Formula & Symmetry & System & Method & Remark & Result & experiment \\
\hline
tetragonal Ag$_{2}$GdSi$_{2}$ & I4/mmm, no. 139 & - & GGA-PBEsol & doubtful & near-Fermi-level density of states (DOS, window half-width ≈ 0.2 eV) 0.268 states/eV per atom; spin polarization P close to the Fermi level -16.74 % & - \\
AlB2-type YB$_{2}$ & - & -1% equibiaxial strain in (0001) & r²SCAN & - & near-Fermi-level density of states (DOS, window half-width ≈ 0.2 eV) 0.292 states/eV per atom; mean carrier speed at the Fermi energy 6.506 10⁵ m/s; strain energy E$_{s}$ 3.195 meV/atom; average in-plane stress (tensile positive) -4.025 GPa & - \\
RuCoSi2 & P4/mmm & - & PW91 & - & near-Fermi-level density of states (DOS, window half-width ≈ 0.2 eV) 0.488 states/eV per atom & - \\
trigonal HfC & P3m1, no. 156 & - & optB88-vdW & - & near-Fermi-level density of states (DOS, window half-width ≈ 0.2 eV) 0.339 states/eV per atom & - \\
tetragonal PdCoRuSi$_{6}$ & I4mm, no. 107 & +3.6% equibiaxial strain in (110) & GGA-PBE & - & near-Fermi-level density of states (DOS, window half-width ≈ 0.2 eV) 0.425 states/eV per atom; strain energy E$_{s}$ 18.25 meV/atom; average in-plane stress (tensile positive) 5.938 GPa & - \\
tetragonal In$_{2}$CN & P4/mmm, no. 123 & - & r²SCAN+SOC & - & near-Fermi-level density of states (DOS, window half-width ≈ 0.2 eV) 0.457 states/eV per atom; mean carrier speed at the Fermi energy 5.024 10⁵ m/s & - \\
monoclinic TiZrHf$_{2}$N$_{4}$ & P2/m, no. 10 & - & optB86b-vdW & - & near-Fermi-level density of states (DOS, window half-width ≈ 0.2 eV) 0.358 states/eV per atom & - \\
orthorhombic AlCuRuNb & Pmmm, no. 47 & +0.8% equibiaxial strain in (001) & GGA-PBEsol & - & near-Fermi-level density of states (DOS, window half-width ≈ 0.2 eV) 0.522 states/eV per atom; mean carrier speed at the Fermi energy 5.008 10⁵ m/s; strain energy E$_{s}$ 1.885 meV/atom & - \\
beta-tin Ge & I4$_{1}$/amd, no. 141 & - & LDA & - & near-Fermi-level density of states (DOS, window half-width ≈ 0.2 eV) 0.383 states/eV per atom; mean carrier speed at the Fermi energy 13.66 10⁵ m/s & - \\
rhombohedral GaInNAs & R3m, no. 160 & - & r²SCAN & - & near-Fermi-level density of states (DOS, window half-width ≈ 0.2 eV) 0.233 states/eV per atom & - \\
fluorite-type Sn$_{2}$Pt & Fm$\bar{3}$m, no. 225 & - & GGA-PBEsol & - & near-Fermi-level density of states (DOS, window half-width ≈ 0.2 eV) 0.347 states/eV per atom; mean carrier speed at the Fermi energy 8.809 10⁵ m/s & - \\
tetragonal Ba$_{2}$SbTaO$_{6}$ & P4/mmm, no. 123 & - & GGA-PBE & - & near-Fermi-level density of states (DOS, window half-width ≈ 0.2 eV) 0.107 states/eV per atom & - \\
B11 AgTi & P4/nmm, no. 129 & - & LAK & - & near-Fermi-level density of states (DOS, window half-width ≈ 0.2 eV) 0.586 states/eV per atom; mean carrier speed at the Fermi energy 3.933 10⁵ m/s & - \\
trigonal ordered W$_{0.5}$Mo$_{0.5}$N & P3m1, no. 156 & -4.5% equibiaxial strain in (0001) & GGA-PBE & - & near-Fermi-level density of states (DOS, window half-width ≈ 0.2 eV) 0.641 states/eV per atom & - \\
trigonal NbReTe$_{4}$ & P3m1, no. 156 & under an applied pressure of 3 GPa & rev-vdW-DF2 & - & near-Fermi-level density of states (DOS, window half-width ≈ 0.2 eV) 0.697 states/eV per atom & - \\
rhombohedral Ti$_{2}$Hf$_{2}$C$_{3}$N & R$\bar{3}$m, no. 166 & - & r²SCAN & - & near-Fermi-level density of states (DOS, window half-width ≈ 0.2 eV) 0.132 states/eV per atom & - \\
tetragonal Cu$_{3}$Pt$_{2}$Co$_{3}$ & P4mm, no. 99 & - & LAK & - & near-Fermi-level density of states (DOS, window half-width ≈ 0.2 eV) 0.488 states/eV per atom; spin polarization P close to the Fermi level -59.49 %; largest single-site spin moment (m$_{max}$) 2.131 μ_B & - \\
rhombohedral AlGaNSb & R3m, no. 160 & - & PBE+D3 & - & near-Fermi-level density of states (DOS, window half-width ≈ 0.2 eV) 0.303 states/eV per atom; mean carrier speed at the Fermi energy 5.309 10⁵ m/s & - \\
B2 FeCo & - & - & LDA & - & near-Fermi-level density of states (DOS, window half-width ≈ 0.2 eV) 0.824 states/eV per atom; spin polarization P close to the Fermi level -68.17 %; Voigt–Reuss–Hill shear modulus 91.32 GPa; polycrystalline Young's modulus (Hill) 242.6 GPa; C$_{11}$ 289.6 GPa; C$_{12}$ 208.4 GPa & - \\
K2IrMoO6 & P4/mmm & - & r²SCAN & - & near-Fermi-level density of states (DOS, window half-width ≈ 0.2 eV) 0.236 states/eV per atom; spin polarization P close to the Fermi level -14.03 %; largest single-site spin moment (m$_{max}$) 0.419 μ_B & - \\
cubic CrPbO$_{3}$ & Pm$\bar{3}$m, no. 221 & - & r²SCAN & not the ground state & near-Fermi-level density of states (DOS, window half-width ≈ 0.2 eV) 0.518 states/eV per atom; spin polarization P close to the Fermi level 99.91 %; largest single-site spin moment (m$_{max}$) 2.195 μ_B & ordered moment 2.2 μB (cubic perovskite, powder, for Cr, neutron diffraction) \\
rhombohedral AlCu$_{2}$Ag & R$\bar{3}$m, no. 166 & under an applied pressure of 8 GPa & GGA-PBE & - & near-Fermi-level density of states (DOS, window half-width ≈ 0.2 eV) 0.268 states/eV per atom & - \\
beta′-ZnAg & Pm$\bar{3}$m, no. 221 & - & revTPSS & - & near-Fermi-level density of states (DOS, window half-width ≈ 0.2 eV) 0.237 states/eV per atom; mean carrier speed at the Fermi energy 14.21 10⁵ m/s & - \\
rhombohedral ordered In$_{0.5}$Ga$_{0.5}$As & R$\bar{3}$m, no. 166 & cell parameters taken from InGaP$_{2}$ & r²SCAN & - & near-Fermi-level density of states (DOS, window half-width ≈ 0.2 eV) 0.483 states/eV per atom; mean carrier speed at the Fermi energy 7.984 10⁵ m/s & - \\
SrBeTiPb2 & P4/nmm & +1.5% biaxial strain in the (001) plane, other dimensions held & GGA-PBEsol & doubtful & near-Fermi-level density of states (DOS, window half-width ≈ 0.2 eV) 0.731 states/eV per atom; largest single-site spin moment (m$_{max}$) 0.794 μ_B & - \\
SnGe & R-3m & - & GGA-PBEsol & doubtful: the k-mesh, or the interpolation on it, may be too coarse & near-Fermi-level density of states (DOS, window half-width ≈ 0.2 eV) 0.048 states/eV per atom & - \\
trigonal ZrVS$_{2}$Se$_{2}$ & P$\bar{3}$m1, no. 164 & +1.5% equibiaxial strain in (0001) & PBE+D3(BJ) & - & near-Fermi-level density of states (DOS, window half-width ≈ 0.2 eV) 0.457 states/eV per atom; spin polarization P close to the Fermi level 71.01 %; largest single-site spin moment (m$_{max}$) 1.242 μ_B; strain energy E$_{s}$ 3.593 meV/atom; average in-plane stress (tensile positive) 1.892 GPa & - \\
trigonal AlNiAg$_{2}$ & P3m1, no. 156 & under an applied pressure of 2.5 GPa & rev-vdW-DF2 & - & near-Fermi-level density of states (DOS, window half-width ≈ 0.2 eV) 0.487 states/eV per atom & - \\
WTi2V2C5 & R3m & +2.4% biaxial strain in the (0001) plane & GGA-PBEsol & - & near-Fermi-level density of states (DOS, window half-width ≈ 0.2 eV) 0.376 states/eV per atom & - \\
CuZnO2 & P4/mmm & - & GGA-PBEsol & - & near-Fermi-level density of states (DOS, window half-width ≈ 0.2 eV) 0.379 states/eV per atom; mean carrier speed at the Fermi energy 4.534 10⁵ m/s & - \\
cubic AlCu & Pm$\bar{3}$m, no. 221 & cell parameters taken from NiAl & GGA-PBE & - & near-Fermi-level density of states (DOS, window half-width ≈ 0.2 eV) 0.289 states/eV per atom; mean carrier speed at the Fermi energy 8.775 10⁵ m/s; C$_{12}$ 190.6 GPa; C$_{44}$ 79.48 GPa & - \\
rhombohedral ordered Ge$_{2.5}$Si$_{0.5}$C & R3m, no. 160 & -2% equibiaxial strain in (0001) & GGA-PBEsol & - & near-Fermi-level density of states (DOS, window half-width ≈ 0.2 eV) 0.169 states/eV per atom & - \\